DFT results

compound & space group & case & theory & remark & result & experiment \\
\hline
2H-WSe2 & - & - & r2SCAN+D3 & - & cell volume per atom 20.5 Å³ per atom & volume = 20.15 Å³/atom (diffraction) \\
SrAuSi3 & I4mm & - & HSE06+D3 & - & Debye temperature 354 K & Debye temperature = 410 K (BaNiSn3 type, polycrystal, calorimetric, specific heat) \\
trippkeite CuAs2O4 & - & - & HSE06+D3 & - & cell volume per atom 14.4 Å³ per atom & volume = 14.65 Å³/atom (diffraction) \\
monoclinic La2O2(SO4) & No. 15 & - & SCAN & - & ΔHf -3.01 eV/atom & - \\
monoclinic Bi3FeMo2O12 & No. 15 & - & PBEsol & - & ε(0) 27.3 & - \\
hexagonal TaB2 & - & - & r2SCANh & - & ΔHf -0.70 eV/atom & formation enthalpy = -209.3 kJ/mol (hexagonal) \\
ε-Cu3Sn & No. 63 & - & PBE & - & cell volume per atom 14.6 Å³ per atom & volume = 14.27 Å³/atom (293 K, diffraction) \\
monoclinic Li3BO3 & No. 14 & - & r2SCAN0 & - & ΔHf -2.46 eV/atom & - \\
rock salt BaO & - & - & LDA & - & ΔHf -2.83 eV/atom & formation enthalpy = -553.5 kJ/mol (NaCl type, 298 K) \\
cubic USi3 & No. 221 & - & HSE06 & - & cell volume per atom 16.2 Å³ per atom & volume = 16.36 Å³/atom (diffraction) \\
CsCl-type CsBr & Pm-3m & - & BEEF-vdW & - & cell volume per atom 44.3 Å³ per atom & - \\
gamma-Si3N4 & - & - & vdW-DF2 & - & unit cell dimension a 7.881 Å & a = 7.738 Å (γ, spinel) \\
rhombohedral AgAsSe2 & No. 166 & r2SCAN-optimized structure & r2SCANh & - & calculated band-gap energy 0.46 eV & AgAsSe2 (rocksalt (B1), Fm-3m): band gap = 0.9 eV \\
Tl2Hg3Te4 & C2/c & - & revTPSS & - & ΔHf -0.18 eV/atom & - \\
defect chalcopyrite ZnGa2S4 & I-4 & - & optB88-vdW & - & calculated band-gap energy 2.19 eV & - \\
D024 ZrPd3 & - & - & BEEF-vdW & - & ΔHf -0.79 eV/atom & formation enthalpy = -337.6 kJ/mol (powder, direct synthesis calorimetry) \\
rock-salt LiBr & Fm-3m & on the r2SCAN structure & RPA & - & bulk modulus 30 GPa & bulk modulus = 24.3 GPa (piston volume) \\
orthorhombic K2O2 & No. 64 & - & MS2 & - & cell volume per atom 18.9 Å³ per atom & volume = 19.10 Å³/atom (diffraction) \\
ErSi & Cmcm & - & HSE06 & - & unit cell dimension a 4.224 Å; b-axis lattice constant 10.416 Å; lattice parameter c 3.778 Å & a = 4.19, b = 10.35, c = 3.78 Å (diffraction, on the paper's own axes) \\
KF & Fm-3m & - & RPBE & - & bulk modulus 23 GPa & bulk modulus = 30.5 GPa (rocksalt, 293 K) \\
BiMn2O5 & Pbam & - & AM05 & - & bulk modulus 149 GPa & bulk modulus = 138 GPa (synchrotron powder XRD in diamond anvil cell) \\
CdI2-type GeI2 & No. 164 & - & RPBE & it relaxed far from the starting structure & unit cell dimension a 4.390 Å; lattice parameter c 8.749 Å & a = 4.245 Å (CdI2 type) \\
monoclinic TiS3 & No. 11 & - & rev-vdW-DF2 & - & unit cell dimension a 4.973 Å; b-axis lattice constant 3.394 Å; lattice parameter c 8.790 Å; interaxial angle β 97.21 degrees & a = 4.968, b = 3.401, c = 8.81 Å (295 K, powder X-ray diffraction, on the paper's own axes) \\
orthorhombic Cr2SiO4 & No. 70 & - & B3LYP & - & cell volume per atom 11.7 Å³ per atom & volume = 10.89 Å³/atom (diffraction) \\
tetragonal K2ZnSn2Se6 & No. 130 & - & r2SCANh & - & unit cell dimension a 8.290 Å; lattice parameter c 19.669 Å & a = 8.151, c = 19.57 Å (293 K, diffraction) \\
mixed-valence perovskite CsAuCl3 & - & r2SCAN+rVV10 optimized structure & QSGW & - & calculated Eg (direct) 1.64 eV & - \\
monoclinic NiWO4 & No. 13 & - & vdW-DF-cx & - & cell volume per atom 10.4 Å³ per atom & volume = 10.65 Å³/atom (diffraction) \\
orthorhombic Th2Se5 & No. 60 & - & r2SCAN & - & ΔHf -1.78 eV/atom & - \\
BaTiSi3O9 & P-6c2 & - & BLYP & - & ΔHf -3.04 eV/atom & - \\
cubic CaTiO3 & Pm-3m & - & HSE06 & - & ΔHf -3.22 eV/atom & CaTiO3 (α): formation enthalpy = -1658.5 kJ/mol (298 K) \\
tetragonal TmNi2B2C & No. 139 & - & rVV10 & - & unit cell dimension a 3.519 Å; lattice parameter c 10.528 Å & a = 3.494, c = 10.613 Å (diffraction) \\
D022 NbAl3 & - & - & revPBE & - & cell volume per atom 16.2 Å³ per atom & - \\